Simulation summary

| Compound | Space group | Case | experimental value | Functional | Mean atomic volume [Å3/atom] |
|---|---|---|---|---|---|
| rhombohedral RuPt | R3̄m | - | - | PET-OMat-S (machine-learned potential) | 14.7 |
| trigonal Nb₄CSb₂P | P3̄m1 | - | - | r2SCAN | 17.4 |
| Y4FeRuNi2 | I4/mmm | -0.75% biaxial strain in the (110) plane | - | r²SCAN+rVV10 | 18.6 |
| hexagonal La₂Ni₂SiAs | P6̄m2 | - | - | HSE06 | 20.5 |
| rhombohedral BaTiO₃ | - | at 4 GPa | BaTiO3 (R3m) at ambient pressure: volume 12.84 Å³/atom (diffraction) | vdW-DF-cx | 12.5 |
| body-centered tetragonal ZnO | - | - | ZnO (P63mc): volume 11.90 Å³/atom (298 K, diffraction) | PBEsol+D3(BJ) | 12.1 |
| Ta2CuAl3 | R-3m | - | - | r²SCAN+SOC | 14.8 |
| tetragonal CdZnS₂ | P4̄m2 | - | - | r2SCAN | 22.3 |